Calculated properties

CuPt-ordered GaInSb₂ / DFT (PBEsol) / mean atomic volume: 31.6 Å^3/atom
Co2 Er1 Ge1 in Pnma / DFT (PBE) / mean atomic volume: 15.5 Å^3/atom
Hf1 O8 Ti2 Zr1 in Cmm2, -0.5% [100] uniaxial strain / r2SCAN meta-GGA / mean atomic volume: 11.5 Å^3/atom
Hf₂N (dihafnium nitride) in P4₂/mnm, 16 GPa / DFT (PBEsol) / mean atomic volume: 14.0 Å^3/atom
Ta3NbO8 in P2/m / DFT-LDA / mean atomic volume: 11.4 Å^3/atom
Al4PSb3 in Pmm2 / DFT (PBE) / mean atomic volume: 27.6 Å^3/atom
C1 N2 Nb1 Ta2 in Cm / SevenNet-l3i5 (machine-learned potential) / mean atomic volume: 11.9 Å^3/atom
trigonal tellurium, +1% isotropic strain within the (0001) plane / PBEsol+D3(BJ) / mean atomic volume: 30.3 Å^3/atom; vs experiment: unstrained Te (P3121): volume = 34.00 Å³/atom (diffraction)
Ga6AlN7 in C2/m, -0.5% biaxial strain in the (100) plane / r2SCAN meta-GGA / mean atomic volume: 9.2 Å^3/atom
NbSn2 in Fddd, -2.4% uniaxial strain along [001] / DFT (PBEsol) / mean atomic volume: 21.7 Å^3/atom; vs experiment: unstrained NbSn2 (Fddd): volume = 22.19 Å³/atom (diffraction)
HfSi (hafnium monosilicide) in Cmcm / PET-MAD-S 1.6 (machine-learned potential) (remark: doubtful: it relaxed to a cell whose proportions differ from the given one's by over 8%) / mean atomic volume: 19.4 Å^3/atom; vs experiment: HfSi (Pnma): volume = 16.97 Å³/atom (diffraction)
TaTiRu2 in P4/mmm, -1.5% biaxial strain in the (100) plane / DFT-LDA / mean atomic volume: 14.3 Å^3/atom
AlCl₃ (aluminum trichloride) in C2/m, -2.25% isotropic strain within the (001) plane / PBE+D3(BJ) / mean atomic volume: 21.5 Å^3/atom; vs experiment: unstrained AlCl3 (C2/m): volume = 22.09 Å³/atom (diffraction)
Ta (tantalum metal) in Fm3̄m / PBEsol+SOC / mean atomic volume: 18.2 Å^3/atom; vs experiment: Ta (P-421m): volume = 18.34 Å³/atom (diffraction)
Ag1 Cu1 In5 Sn1 in P4mm, 1 GPa / DFT (PBEsol) / mean atomic volume: 21.7 Å^3/atom
Se4 Sn1 W1 in P3m1, 4 GPa / r2SCAN+rVV10 / mean atomic volume: 21.7 Å^3/atom
3R-WS2 in R3m, at 0.5 GPa / PET-OMAD-S+D3(BJ) (machine-learned potential) / mean atomic volume: 16.3 Å^3/atom; vs experiment: WS2 (R3m) at ambient pressure: volume = 17.74 Å³/atom (diffraction)
calcite-type AlBO3 in R-3c / RPBE / mean atomic volume: 8.3 Å^3/atom; vs experiment: volume = 7.91 Å³/atom (diffraction)
GeSiO4 in P321, P321 order with 25% unlike pairs / DFT (PBEsol) / mean atomic volume: 16.8 Å^3/atom
Co3 Fe2 Ni2 Pd1 in Pmm2 / PET-OMat-S (machine-learned potential) / mean atomic volume: 11.7 Å^3/atom
Ge4 Si3 Sn1 in R3m, -3.6% isotropic strain within the (101̄0) plane / DFT (PBEsol) / mean atomic volume: 22.3 Å^3/atom
Al3 As2 In1 P2 in Pmm2, +1.5% isotropic strain within the (010) plane / DFT (PBEsol) / mean atomic volume: 23.3 Å^3/atom
Ca1 O3 Os1 in I4/mcm, +2.25% [110] uniaxial strain / DFT (PBE) / mean atomic volume: 12.2 Å^3/atom
fluorite-type nickel disilicide, -1.5% isotropic strain within the (001) plane / DFT (PBE) / mean atomic volume: 13.3 Å^3/atom; vs experiment: unstrained NiSi2 (Fm-3m): volume = 13.17 Å³/atom (diffraction)